First-principles data

With LDA, we obtain for AgBaOH in P4/nmm (remark: doubtful: it includes the strain energy of another functional's geometry) a ΔE_f of -1.27 eV per atom.
With r2SCAN+D3(BJ), we obtain for cubic SnSe2 (stannic selenide) in Pa-3 a ΔE_f of -0.20 eV per atom. In the lab, SnSe2 (P-3m1) shows a formation enthalpy of -120 kJ/mol (298 K, thermochemical tables).
Calculations on BaCu2Sn2 in P4/nmm with PET-OMat-S (machine-learned potential) yield a ΔE_f of -0.34 eV per atom.
Calculations on cubic Au3Ir in Pm-3m with SOGGA yield a ΔE_f of 0.35 eV per atom.
Calculations on monoclinic Ga4TeSe3 in Cm with SevenNet-0+D3(BJ) (machine-learned potential) yield a ΔE_f of -0.52 eV per atom.
Calculations on SnZrO3 in Amm2 with vdW-DF yield a ΔE_f of -2.66 eV per atom.
Calculations on tetragonal Zn4Y6CdMg in P4/mmm with HSE06 yield a ΔE_f of -0.36 eV per atom.
With SevenNet-0 (machine-learned potential), we obtain for Al4ZrGeSe10 in Amm2 a ΔE_f of -0.69 eV per atom.